compound  space group  case  method  result  experiment
Zr15Ag2Hg2Sb (zirconium silver mercury antimonide)  R-3m  neutral Hg-site vacancy, Hg-rich growth conditions  r2SCAN+rVV10  defect formation energy 3.8 eV  -
zinc indium selenide (ZnIn2Se4)  Fd-3m  -  r2SCAN  volume 25 Å³/atom  ZnIn2Se4 (I-4): volume = 26.60 Å³/atom (diffraction)
La3Ni13B2 (lanthanum nickel boride)  P6/mmm  -  r2SCAN  bulk modulus 151 GPa  -
dysprosium(III) oxide (Dy2O3)  P-3m1  (01-11) facet  r2SCAN  surface energy 1.1 J/m2  -